First-principles data

compound & space group & system & expt. & theory & remark & result \\
\hline
FeRu$_2$Ir$_8$ & Cm & - & - & HSE & not the ground state & calculated bandgap 0.0 eV \\
(100) V$_5$GaAl$_2$ surface & I4/mmm & film thickness 9.1 Å & - & r2SCAN+SOC & - & electron work function 4.5 eV \\
Zr$_4$SnSe$_{10}$ & - & Zr-site Sc (Sc$_{Zr}$) (site 1 of 2) in a sheet, 12.5% Sc substitution & - & GGA-PBEsol & - & electron work function 5.8 eV \\
(100) Na$_3$TaS$_4$ surface & I$\bar{4}$2m & film thickness 6.2 Å & - & GGA-PBEsol & - & surface energy γ 0.2 J/m² \\
1T-NbTe$_2$ & - & 2D form, 1-layer slab & - & r2SCAN+D3(BJ) & - & DOS within ~0.2 eV of E$_F$ 0.721 states/eV per atom \\
MgAc$_2$O$_4$ & I4/mmm & - & - & HSE & - & calculated largest E$_g$ near the Fermi energy 3.880 eV; calculated occupied-unoccupied gap 3.880 eV \\
(11$\bar{2}$0) Ba$_4$PdCuZn$_2$ surface & P$\bar{6}$m2 & film thickness 6.7 Å & - & r²SCAN & - & surface energy γ 0.5 J/m² \\
(10$\bar{1}$0) SrSn$_2$Se$_3$ surface & P$\bar{3}$m1 & film thickness 11.1 Å & - & GW (G0W0 from r2SCAN) & - & calculated bandgap 1.4 eV \\
Sn$_2$Cd$_2$PbSeTe$_4$ & Cmmm & - & - & vdW-DF & doubtful: it includes the strain energy of another functional's geometry & E$_f$ -0.3 eV atom⁻¹ \\
Sb$_2$Te$_3$ & P$\bar{3}$m1 & 2D form, 3 layers thick & - & r2SCAN+D4 & - & electron affinity (EA) 4.2 eV \\
ordered Ga$_{0.8}$Al$_{0.2}$As$_{0.8}$Sb$_{0.2}$ & R3m & - & - & r2SCAN+rVV10 & - & calculated bandgap 0.2 eV \\
LiZrCoGe & F$\bar{4}$3m & neutral Co-on-Li antisite (Co$_{Li}$), 32-atom supercell & - & r²SCAN & - & average outward breathing displacement of the defect's nearest neighbours -0.001 Å; maximum host-atom displacement 0.015 Å \\
KCdAs & P4/nmm & - & - & TASK & - & calculated bandgap 1.4 eV \\
Nb3W & R-3m & - & - & GGA-PBEsol & - & elastic Debye temperature θ$_D$ 247.6 K \\
Y$_2$LuScO$_6$ & P$\bar{6}$m2 & - & - & r²SCAN & - & calculated bandgap 3.5 eV \\
Ru6IrAg & P4/mmm & Pt substituting for Ag, 1 in 4 & - & GGA-PBEsol & - & substitution energy -2.0 eV \\
KPbBr$_3$ & Cmcm & - & - & EV93 & - & CBM effective mass 0.55 m_0 \\
rhombohedral Bi & R$\bar{3}$m & substitutional K atom (K$_{Bi}$), substituted fraction x = 1/32 & - & r²SCAN & - & length of lattice vector a 4.499 Å; lattice parameter c 12.68 Å; mean dopant-site bond length (CN = 6) 3.494 Å; relative variation of the volume per atom 0.711 % \\
Fe4PdNi7 & P-1 & neutral Fe vacancy (next to 3 Fe and 9 Ni), 24-atom cell & - & r²SCAN & - & DOS within ~0.4 eV of E$_F$ 0.800 states/eV per atom; spin polarisation in the vicinity of the Fermi level -64.04 %; total spin magnetic moment of the cell 31.86 μB; maximum local spin moment 3.191 μB \\
orthorhombic WB & - & B-site Al (Al$_{B}$), substituted fraction x = 1/14 & - & LDA & - & DOS within ~0.4 eV of E$_F$ 0.386 states/eV per atom \\
TiMoS$_3$Te & P3m1 & Mo-site Bi (Bi$_{Mo}$) (next to 6 S), substituted fraction x = 1/6 & - & r2SCAN+D3(BJ) & - & DOS within ~0.4 eV of E$_F$ 0.418 states/eV per atom \\
CaY$_2$Pd & P4/mmm & neutral missing Ca atom (V$_{Ca}$), 32-site supercell, all Δμ = 0 relative to the elemental phases & - & N12 & doubtful: it includes the strain energy of another functional's geometry & formation energy E$_f$ 1.4 eV \\
(110) Ni$_2$Ge$_3$O$_8$ surface & C2/m & film thickness 14.6 Å & - & HSE03 & - & net magnetization 0.3 Bohr magnetons per atom \\
SnP$_2$O$_6$F$_2$ & P$\bar{3}$ & 2D form, 1-layer slab & - & HSE06+D3 & - & calculated E$_g$ (direct) 7.099 eV \\
LiNbOsSn & F$\bar{4}$3m & Sn-site Al (Al$_{Sn}$), 25% Al substitution & - & r²SCAN & - & calculated largest E$_g$ near the Fermi energy 0.301 eV; calculated occupied-unoccupied gap 0.000 eV \\
(001) clinopyroxene LiFeSi$_2$O$_6$ surface & C2/c & film thickness 9.9 Å & - & r2SCAN+rVV10 & not the ground state & maximum local spin moment 3.957 μB \\
Sr$_2$SnO$_4$ & P4$_2$/ncm & O-site As (As$_{O}$) (site 3 of 3), substituted fraction x = 1/16 & undoped Sr2SnO4 (Cmce): optical gap = 4.6 eV (roughly, at an unstated temperature, by optical absorption) & HSE & - & calculated largest E$_g$ near the Fermi energy 2.555 eV; calculated occupied-unoccupied gap 0.000 eV \\
TiNi2Cu & Pmmn & - & - & AM05 & doubtful: it includes the strain energy of another functional's geometry & E$_f$ -0.3 eV atom⁻¹ \\
TaB$_2$ & I4$_1$/amd & - & TaB2 (phase not stated): band gap = 0 eV (metallic, no gap) & HSE & - & calculated bandgap 0.0 eV \\
YPt$_2$Si & Pnma & Si-site Al (Al$_{Si}$), substituted fraction x = 1/8 & - & r2SCAN+SOC & doubtful: it includes the strain energy of another functional's geometry & substitution energy -0.1 eV \\
HfZrB4 & P6/mmm & (11-20) surface, 4.7 Å film & - & r2SCAN+SOC & - & DOS within ~0.2 eV of E$_F$ 0.360 states/eV per atom \\
orthorhombic CdSnO$_3$ & - & Sn-site Ta (Ta$_{Sn}$), 25% Ta substitution & undoped CdSnO3 (Pnma): band gap = 3.0 eV (powder) & GGA-PBEsol & - & calculated largest E$_g$ near the Fermi energy 1.278 eV; calculated occupied-unoccupied gap 0.000 eV \\